Computed values

| crystal | symmetry | case | functional | average volume per atom [A^3/atom] | experiment |
|---|---|---|---|---|---|
| Ru2Nb2CN3 | I4/mmm | at 10 GPa | DFT (PBEsol) | 9.9 | - |
| tetragonal MnFe2Pd2Ni7 | P4mm | +1% biaxial strain in the (001) plane | DFT (PBEsol) | 11.6 | - |
| Cr3Si | Pm-3n | - | DFT (PBEsol) | 11.1 | volume 11.81 Å³/atom (diffraction) |
| hexagonal diamond Si | P6_3/mmc | - | SCC-DFTB (tight binding) | 20.4 | Si (Fd-3m): volume 20.02 Å³/atom (diffraction) |